1. Zn₂Cd₂STe₃ (space group R3m), same cell size and shape as Mg₂Zn₂STe₃: HSE06 hybrid DFT K_0 52 GPa
2. TiVO4 (space group I-4m2), -1.5% biaxial strain in the (001) plane: LAK net spin moment 0.17 Bohr magnetons per atom
3. C₂HgN₂Se₂ (space group P2₁/c): DFT-LDA (remark: doubtful: it includes the strain energy of another functional's geometry) heat of formation 0.44 eV/atom
4. CoNiAg (space group P3m1), on the lattice of CoNiCu: r2SCAN meta-GGA net spin moment 0.79 Bohr magnetons per atom
5. Sr-Pt-In-Ga compound Sr₂PtIn₃Ga₄ (space group P-4m2): optB88-vdW (remark: doubtful) DOS within ~0.2 eV of E_F 0.371 states/eV per atom
6. titanium molybdenum germanide (Ti₃MoGe₂) (space group P-3m1): WC DOS within ~0.2 eV of E_F 0.743 states/eV per atom
7. Bi₆S₂Se₂Te₅ (space group C2/m): rev-vdW-DF2 effective mass of electrons 0.12 m_0
8. gold indium oxide (Au₂InO₄) (space group I4₁/a): r2SCAN meta-GGA theoretical E_g 0.00 eV
9. Zr-Fe-Bi compound Zr₆FeBi₂ (space group P-62m): DFT (PBEsol) elastic stiffness coefficient c33 179.7 GPa, elastic stiffness coefficient c44 71.15 GPa, Hill-averaged Poisson ratio 0.280, polycrystalline longitudinal elastic wave velocity v_l 4.679 km/s, v_t (polycrystal) 2.587 km/s, θ_D^el 309.2 K
10. Cr-Au compound CrAu₃ (space group I4/mmm): r2SCAN meta-GGA net spin moment 1.08 Bohr magnetons per atom
11. AlAuGeSe₄ (space group I-4): mBEEF heat of formation -0.44 eV/atom
12. Ag-In-Ga-Sn compound Ag₂In₂GaSn₃ (space group C222), ε_biax = -1% in the (100) plane: DFT-LDA DOS within ~0.2 eV of E_F 0.354 states/eV per atom
13. Ge4SSe3 (space group Cmmm): DFT (PBEsol) atomic volume 20.8 Å³/atom
14. rubidium samarium oxide (RbSmO₂) (space group R-3m), -1.5% uniaxial deformation along [0001]: DFT (PBEsol) DOS within ~0.2 eV of E_F 1.595 states/eV per atom, average electron speed at the Fermi level 0.527 10⁵ m/s, spin polarization near the Fermi level 100 %, largest single-site spin moment (m_max) 5.033 Bohr magnetons, strain energy per atom 1.593 meV/atom, uniaxial stress (+ tensile, − compressive) -1.737 GPa
15. neptunium(III) chloride (space group P6₃/m): SevenNet-l3i5 (machine-learned potential) Voigt–Reuss–Hill shear modulus 13.27 GPa, Young's modulus E in the Hill approximation 34.28 GPa, elastic stiffness coefficient c11 36.49 GPa, elastic stiffness coefficient c12 13.33 GPa, elastic stiffness coefficient c13 27.68 GPa, elastic stiffness coefficient c33 60.71 GPa
16. bismuth oxyselenide (space group I4/mmm), -1.5% uniaxial deformation along [100]: HSE06 hybrid DFT atomic volume 18.3 Å³/atom; vs experimental value: unstrained Bi2O2Se (I4/mmm): volume 18.49 Å³/atom (diffraction)
17. Co-Pd-Al compound Co₅PdAl₆ (space group Cmmm), +0.5% uniaxial deformation along [010]: PET-OMat-S (machine-learned potential) strain energy per atom 0.142 meV/atom, uniaxial stress (+ tensile, − compressive) 0.775 GPa
18. dicobalt carbide (space group Pnnm), -1.6% uniaxial deformation along [001]: r2SCAN meta-GGA DOS within ~0.2 eV of E_F 0.896 states/eV per atom, strain energy per atom 2.394 meV/atom, uniaxial stress (+ tensile, − compressive) -5.378 GPa
19. Sn₂In₄Ag₂Au₃Cu (space group Pmm2): HSE06 hybrid DFT (remark: doubtful: it includes the strain energy of another functional's geometry) energy relative to the Fmm2 ordering 2.298 meV/atom
20. Sn₂W₂S₅Se₃ (space group P3m1): r²SCAN+rVV10 DOS within ~0.4 eV of E_F 0.268 states/eV per atom
21. Ca-Y-Pt-Ga compound CaYPt₂Ga (space group Imm2): r2SCAN meta-GGA DOS within ~0.2 eV of E_F 0.601 states/eV per atom, Voigt–Reuss–Hill shear modulus 38.19 GPa, Young's modulus E in the Hill approximation 102.0 GPa, Hill-averaged Poisson ratio 0.336, polycrystalline longitudinal elastic wave velocity v_l 4.056 km/s, v_t (polycrystal) 2.015 km/s
22. TaSSe, freestanding sheet, uniaxial strain ε_xx = +3%, x ∥ shortest lattice vector: DFT (PBEsol) (remark: doubtful) work function Φ 5.78 eV
23. oxygen (space group Cmcm), initial structure: P-1: DD-PBE0 theoretical E_g 1.90 eV
24. Pd-Sn-Pb compound Pd₂Sn₃Pb (space group Pn-3m): r2SCAN meta-GGA (remark: doubtful) DOS within ~0.4 eV of E_F 0.380 states/eV per atom